Simulation summary

formula & space group & system & theory & remark & result & lab value \\
\hline
Li$_{2}$AuSn & No. 216 & at 4 GPa & PBEsol & without LO-TO splitting & highest optical phonon frequency at Γ 372 cm^-1 & - \\
zinc-blende CdTe & - & - & PBEsol+D3 & - & conduction-band effective mass 0.05 m0 & electron mass 0.096 m_e \\